Calculated properties

DFT-HSE06 gives ordered PbSe0.25Te0.75 in P4/mmm (+1.5% equibiaxial strain in (110)) a cell volume per atom of 34.3 Å³/atom. TPSS gives V5Ta in Cmmm a cell volume per atom of 14.0 Å³/atom. Experiment gives SnO2 (P42/mnm) a volume of 11.97 Å³/atom (diffraction). DFT (LDA) gives fluorite-type SnO2 a cell volume per atom of 10.7 Å³/atom. DFT-r2SCAN gives Cs3FrBr4 in Cmmm (-2.25% equibiaxial strain in (010)) a cell volume per atom of 47.8 Å³/atom. r²SCAN+SOC predicts that ordered Ga0.5Al1.5NSb in P3m1 has a cell volume per atom of 18.0 Å³/atom. rVV10 predicts that Ga3AuMg3Ge2 in P-62m has a cell volume per atom of 19.7 Å³/atom. DFT-r2SCAN gives In5Al2As5P2 in R3m a cell volume per atom of 26.0 Å³/atom. GFN1-xTB (tight binding) predicts that ordered Ga0.75Al0.25P in R3m (-1.6% [0001] uniaxial strain) has a cell volume per atom of 22.0 Å³/atom.